Simulation summary

Formula	Space group	System	observed	Method	Remark	Result
cubic BaH2	Fm-3m	Sr-for-Ba substitution, 1 in 16	-	HSE06@PBE	-	computed width of the largest electronic gap close to EF 2.069 eV; computed ε(lowest unoccupied) − ε(highest occupied) 2.069 eV
MoWTe4	C2/m	sheet, 4 layers	-	r²SCAN+rVV10	-	cleavage energy Ecl 0.38 J/m²
monoclinic ordered Ga0.5Al0.5N	Cm	In-for-Al substitution (site 1 of 3), 1 in 9	-	DFT-PBEsol	-	computed width of the largest electronic gap close to EF 2.545 eV; computed ε(lowest unoccupied) − ε(highest occupied) 2.545 eV
orthorhombic TiNiGe	Pnma	-	-	revTPSS	doubtful: it includes the strain energy of another functional's geometry	ΔEf -0.77 eV per atom
L10 PdNi	-	-	-	MACE-MPA-0 (machine-learned potential)	-	mean atomic volume 13.2 Å³ per atom
rhombohedral ScCl3	R-3	2D sheet, 4 layers	-	r²SCAN+rVV10	-	orientationally averaged effective hole mass (harmonic average) 4.736 mₑ
tetragonal ordered PbS0.5Se0.5	P4mm	Sn-for-Pb substitution (next to 2 S and 4 Se), 1 in 16	-	DFT-PBEsol	-	substitutional energy 0.19 eV
orthorhombic RuCo2IrSi8	Cmmm	-	-	LAK	-	DOS near EF (about ±0.4 eV) 0.323 states/eV per atom
trigonal In2Ga2S3Se	P3m1	Br-for-S substitution (site 3 of 3), 1 in 12	-	DFT (LDA)	doubtful	cell spin magnetic moment 0.085 μ_B; maximum local spin moment 0.005 μ_B
4H-PbI2	P63mc	-	PbI2 (P63mc): optical gap = 2.55 eV (nanostructure, 4 nm, 4 K, exciton photoluminescence peak wavelength)	DFT-HSE06	-	computed width of the largest electronic gap close to EF 2.898 eV; computed ε(lowest unoccupied) − ε(highest occupied) 2.898 eV
monoclinic Al6P3As2Sb	C2	-	-	LAK	-	electron effective mass m* 0.30 mₑ
tetragonal Pb2CO3Br2	P4/mbm	-	-	DFT-PBEsol	-	ΔEf -1.31 eV per atom
rhombohedral MgAl2S2Se2	R-3m	under -2.4% of biaxial strain in the (0001) plane (on the ordered crystal's own axes)	-	r²SCAN+D3(BJ)	-	computed width of the largest electronic gap close to EF 2.721 eV; computed ε(lowest unoccupied) − ε(highest occupied) 2.721 eV
ScAg2	I4/mmm	(001) surface, 9.0 Å film	-	DFT-PBEsol	doubtful: it includes the strain energy of another functional's geometry	specific surface energy 1.61 J/m²
CsCl-type CsI	Pm-3m	(110) surface, 6.6 Å film	CsI (Pm-3m): electron affinity = 0.1 eV	HSE06@PBE	-	electron affinity 1.39 eV
FeS2	-	thin film exposing the (001) face, about 8 Å thick, with Te for the outermost S	-	DFT (LDA)	-	average nearest-neighbor distance 2.184 Å
rock-salt MgO	-	Cl-for-O substitution, 1 in 27	-	SevenNet-l3i5 (machine-learned potential)	-	substitutional energy 5.62 eV
monoclinic NbVO5	Cm	(010) surface, 5.5 Å film	-	PBE0+D3(BJ)-ATM	-	ionization energy 8.04 eV
cristobalite-type BAsO4	I-4	(100) surface, 6.9 Å film	-	DFT-PBE	-	average nearest-neighbor distance 1.500 Å; extent of the slab's atomic coordinates along the surface normal 7.161 Å; shortest interatomic distance d_min 1.408 Å
tetragonal CaPbHf2O6	I-42m	-	-	DFT-PBE	doubtful	electron effective mass m* 0.45 mₑ
monoclinic AuCu3Sn4	C2/m	-	-	DFT-r2SCAN	-	DOS near EF (about ±0.2 eV) 0.301 states/eV per atom
Zr4Ni2N	Fd-3m	Sn substituting for Zr (6-fold site), 1 in 16	-	DFT-PBEsol	-	substitutional energy -0.41 eV
NaAu2	Fd-3m	Ag substituting for Au, 1 in 16	-	DFT-PBE	-	substitutional energy 0.31 eV
rock-salt KI	-	(001) surface, 10.8 Å film	-	DFT-PBE	-	average nearest-neighbor distance 3.560 Å; extent of the slab's atomic coordinates along the surface normal 7.246 Å; shortest interatomic distance d_min 3.526 Å